Calculated properties

Formula  Symmetry  System  Functional  Calculated band gap Eg [eV]  measured
BeCdSSe  P3m1, #156  -  HSEsol  2.9  -
Sb₂Sn₂Sr  P3̄m1, #164  same cell size and shape as SrZn₂Sb₂  DFT-PBE  0.0  -
N₂SiZn  R3m, #160  -1.5% (0001) biaxial strain  revPBE+D3(BJ)  0.9  -
CaC2  I4/mmm  -  DFT-r2SCAN  1.7  -
cubic CdCl₃Cs  Pm3̄m, #221  1 GPa  PBE0  3.6  CdCl3Cs (P63/mmc) at ambient pressure: optical gap 4.75 eV (optical absorption)
AlBNP  P3m1  +2.4% biaxial strain in the (0001) plane, other dimensions held  DFT-PBE  1.2  -
strontiofluorite (F₂Sr)  -  -  r²SCAN0  10.2  -
AlN₂Y  P3m1, #156  +3% (0001) biaxial strain, out-of-plane dimension fixed  DFT-r2SCAN  2.0  -
Ga3P2N  P3m1  -  DFT-HSE06  0.0  -
B1 ClK  -  8 GPa  GW (G0W0 from PBE)  8.9  ClK (NaCl structure, Fm-3m) at ambient pressure: band gap 8.5 eV (approximate value)
Mo  Im3̄m, #229  applied [001]–[110] shear of +1.5%  DFT-PBEsol  0.0  unstrained Mo (Im-3m): band gap 0 eV (a metal, no gap)
Sc2BGe2  I4/mmm  -  DFT-PBE  0.0  -
AlAs₄GaIn₂  P4̄2m, #111  -  WC  0.2  -
C₂HfSi  R3m, #160  -  PBE+SOC  1.1  -
SnGe  F-43m  -3% biaxial strain in the (001) plane  revPBE  0.0  -
B1 MgS  -  10 GPa  DFT-PBE  2.9  -
cristobalite-type AsBO₄  -  6 GPa  MS2  5.1  -
zinc-blende BeSe  F-43m  -  TASK  3.9  band gap 4.2 eV
LiBaF3  Pm-3m  -  GW (G0W0 from PBE)  9.9  band gap 9.8 eV
hexagonal B₂Ta  -  -1% (112̄0) biaxial strain  DFT-PBE  0.0  unstrained B2Ta (P6/mmm): band gap 0 eV (metallic, no gap)
zincblende BP  F4̄3m, #216  -  HSE06@PBE  2.0  band gap 2.0 eV (298 K)
SnYZn  P6₃/mmc, #194  -  DFT-PBE  0.0  -
hexagonal Na3Sb  P63/mmc  -  GW (G0W0 from PBE)  1.0  band gap 1.1 eV (hexagonal, n-type photocathode)
Ga₃P₂Sb  I4̄m2, #119  -  HSE06@PBE  1.2  Ga3P2Sb (alloy, F-43m): band gap 1.7 eV (film, spectroscopic ellipsometry)